First-principles data

compound, symmetry, case, theory, result, lab value
As2 Ta1(110) slab, I4/mmm, 9.6 Å thick, HSE06, density of states within about 0.2 eV of the Fermi level 0.260 states/eV per atom, -
As2 In3 P1(100) slab, Imm2, 6.4 Å thick, HSE06, computed band gap 1.1 eV, "bulk As2 In3 P1 (alloy, F-43m): band gap = 0.7 eV (0 K, transmission edge and photoluminescence)"
Ag2 Au1 In2 Pd2(100) slab, C2/m, 9.1 Å thick, optPBE-vdW, density of states within about 0.2 eV of the Fermi level 0.412 states/eV per atom, -
Ga2Al3As3Sb2, I-4m2, -, HSE06, volume 25 Å³ per atom, -